crystal	space group	case	observed	theory	remark	average volume per atom [Å3/atom]
trigonal WTaN	P3m1	-	-	PBEsol	-	13
zinc-blende InP	F-43m	-1% uniaxial strain along [111]	unstrained InP (F-43m): volume = 25.03 Å³/atom (diffraction)	LDA	-	25
α-cristobalite silicon(IV) oxide	-	3 GPa	SiO2 (P41212) at ambient pressure: volume = 14.27 Å³/atom (diffraction)	non-SCC DFTB (tight binding)	-	11
α-Zr	P63/mmc	-	volume = 23.28 Å³/atom (diffraction)	PBE	-	24
cubic potassium calcium trifluoride	Pm-3m	-	-	PBE+D3	doubtful	16
trigonal CuSn$_2$	P-3m1	-	-	PBEsol	-	21
epsilon-zirconium(II) hydride	I4/mmm	-	volume = 9.09 Å³/atom (diffraction)	r²SCAN	-	9
zinc-blende BP	F-43m	+0.75% uniaxial strain along [111]	unstrained BP (F-43m): volume = 11.77 Å³/atom (diffraction)	WC	-	12
AuPd2In	P-3m1	-	-	PBE	-	18
rhombohedral ordered Sc$_{0.5}$Ga$_{0.5}$N	R-3m	(0001) plane strained biaxially by +1%	-	PET-OMAD-S (machine-learned potential)	-	10
tetragonal ordered ZnSe$_{0.5}$Te$_{0.5}$	P-4m2	uniaxial strain ε = +1% along [001]	-	PBEsol	-	25
B1 columbium carbide	-	5 GPa	NbC (Fm-3m) at ambient pressure: volume = 11.16 Å³/atom (diffraction)	PET-OMAD-S (machine-learned potential)	-	11
rhombohedral HgSrO$_2$	R-3m	-	HgSrO2 (P3221): volume = 20.14 Å³/atom (diffraction)	LDA	-	19
rock-salt BaS	Fm-3m	-	volume = 32.58 Å³/atom (diffraction)	PBE	-	33
CuAu-ordered InGaP2	P-4m2	-1% biaxial strain in the (001) plane	-	PBEsol	-	22
bcc elemental barium	-	-	volume = 62.50 Å³/atom (5 K, diffraction)	PBE	-	64